First-principles data

formula; space group; case; experimental value; theory; remark; ω_max(Γ) [1/cm]
Pb2Sn2SSe3; Pmm2; +1.5% uniaxial strain along [010], other dimensions held; -; PBEsol; without LO-TO splitting; 181
hexagonal Mo4C2SiGe; P-6m2, #187; -; -; HSE06; without LO-TO splitting; 618
monoclinic PtBa4P; P2/m, #10; -; -; r2SCAN; without LO-TO splitting; 208
tetragonal PtMgBaGe2; I-4m2, #119; -; -; PET-OMat-S (machine-learned potential); without LO-TO splitting; 262
tetragonal Al2BaSe4; I4/m, #87; on the lattice of BaFe2Se4; -; r2SCAN; without LO-TO splitting; 527
trigonal Ta2LiNaS4; P-3m1, #164; -; -; LDA; without LO-TO splitting; 440
β-Mg2Si; -; -1% uniaxial strain along [111]; unstrained Mg2Si (Fm-3m): highest zone-centre phonon 266.9 cm⁻¹ (300 K, infrared-active TO mode); r2SCAN; without LO-TO splitting; 298
Na2PdO3; C2/m; -; -; SevenNet-0 (machine-learned potential); without LO-TO splitting; 488
tetragonal CuSr2O4; I4/mmm, #139; at 4 GPa; -; r2SCAN; without LO-TO splitting; 595
monoclinic MoW3S4O4; Pm, #6; -; -; rVV10; without LO-TO splitting; 601
trigonal SnSi3Ge4; P3m1, #156; -; -; PBEsol; without LO-TO splitting; 447
orthorhombic Pd5Mg; Cmmm, #65; +2.4% biaxial strain in the (001) plane, other dimensions held; -; HSE06; without LO-TO splitting; 229
monoclinic PbGe2Cl6; C2/m, #12; -; -; PBEsol; without LO-TO splitting; 315
hexagonal Ag2Rb2SeTe; P-6m2, #187; -3% biaxial strain in the (10-10) plane; -; PBEsol; without LO-TO splitting; 177
tetragonal Cu2Ti; P4/nmm, #129; -; -; PET-MAD-S 1.6 (machine-learned potential); without LO-TO splitting; 300
tetragonal WZr4; I4/m, #87; -; -; HSE06; without LO-TO splitting; 201
rhombohedral PtN2O2; R-3m, #166; -; -; HSE06+D3; without LO-TO splitting; 2565
rhombohedral NbKO3; -; +1.5% uniaxial strain along [11-20]; unstrained NbKO3 (R3m): highest zone-centre phonon 600 cm⁻¹ (A1(TO) frequency); PBEsol; without LO-TO splitting; 575
tetragonal Rh2SrB2N; I4/mmm, #139; at 10 GPa; -; optB88-vdW; without LO-TO splitting; 1206
rhombohedral BiY6O12; R-3, #148; -1.6% uniaxial strain along [0001]; -; PBEsol; without LO-TO splitting; 625
Ba2Al2Se5; P-3m1; -; -; rVV10; without LO-TO splitting; 414
tetragonal GaInNa2Se4; I-4, #82; at 1.5 GPa; -; HSE06; without LO-TO splitting; 262
cubic HfCo2Sc; Fm-3m, #225; -; -; HSE06; without LO-TO splitting; 256
rhombohedral ZrYPSe; R3m, #160; -; -; PBEsol; without LO-TO splitting; 364